Compound; Space group; Case; Method; Remark; E_form [eV atom⁻¹]; measured
Ag2Al3NaO6; C2/m; -; GGA-PBEsol; -; -2.09; -
BiTeCl; P63mc; -; LDA; doubtful: it includes the strain energy of another functional's geometry; -0.64; formation enthalpy = -165.2 kJ/mol (298 K, from decomposition vapour pressure data)
F6InRb2Sc; Fm-3m; -; GGA-PBE; -; -3.03; -
S7SeSn4; -; 2D sheet; PET-MAD-S 1.6+D3(BJ) (machine-learned potential); -; -0.51; -
c-Na3S4Sb; -; -; GGA-PBEsol; -; -0.78; -
Hf3SSe5; -; 2D sheet; GGA-PBE; -; -1.39; -
CrN2Ti; P-6; -; GGA-PBEsol; -; -1.01; -
rock-salt AgCl; -; -; r²SCAN; doubtful: it includes the strain energy of another functional's geometry; -0.62; formation enthalpy = -127 kJ/mol (298.15 K)
Al2ScGaN4; Cm; -; MACE-MPA-0 (machine-learned potential); -; -1.06; -
CdPbSSe; R3m; -; r²SCAN; doubtful: it includes the strain energy of another functional's geometry; -0.65; -
HfO4W; Pmn21; -; GGA-PBE; -; -2.50; -
AlBr4Cl2Sc; P-1; -; PW91; doubtful: it includes the strain energy of another functional's geometry; -1.55; -
Se4SnZr; C2/m; -; LDA; -; -0.79; -
As7Ga8P; Cm; -; MACE-MPA-0 (machine-learned potential); -; -0.36; -
CuO2Sn; P4mm; -; PBE+D3; -; -0.74; -
AsGaInN; I212121; -; revPBE; doubtful: it includes the strain energy of another functional's geometry; -0.06; -
Al2As3In; Imm2; -; GGA-PBE; -; -0.40; -
KPd3RbTe4; Fdd2; -; GGA-PBE; -; -0.64; -
AlAs3Ga2; Imm2; -; PBE+D3(BJ); doubtful: it includes the strain energy of another functional's geometry; -0.36; -
Ge4TeSe3; -; sheet; PET-OMAD-S (machine-learned potential); -; -0.13; -
CLaLi3Se; P3m1; -; GGA-PBE; -; -0.58; -
Y2Al3SnSi; Cm; -; PET-OMAD-S (machine-learned potential); -; -0.50; -
AlInO8Sc2Zn2; Cm; -; GGA-PBEsol; -; -2.41; -
C5GePbSi5; Cm; -; PET-MAD-S 1.6 (machine-learned potential); -; 0.37; -
2H-WS2; P63/mmc; -; LDA; -; -1.05; formation enthalpy = -259.4 kJ/mol, or -0.8962 eV/atom (hexagonal, 298 K)
InS4Tl3; I422; -; PET-OMat-S (machine-learned potential); -; -0.18; -
Na3SSbSe3; R3m; -; GGA-PBE; -; -0.74; -
Ge2NiRu; P21; -; r2SCAN+rVV10; -; -0.26; -
Cd2MgS2Te; Cc; -; PBE+D3(BJ); doubtful: it includes the strain energy of another functional's geometry; -0.82; -
C2Fe3; I4/mmm; -; GGA-PBE; -; 0.32; -
Al2AsB2In4Sb7; Amm2; -; GGA-PBEsol; -; 0.11; -
Zr2CSi; Pmc21; -; r2SCAN+D3(BJ); doubtful: it includes the strain energy of another functional's geometry; -0.56; -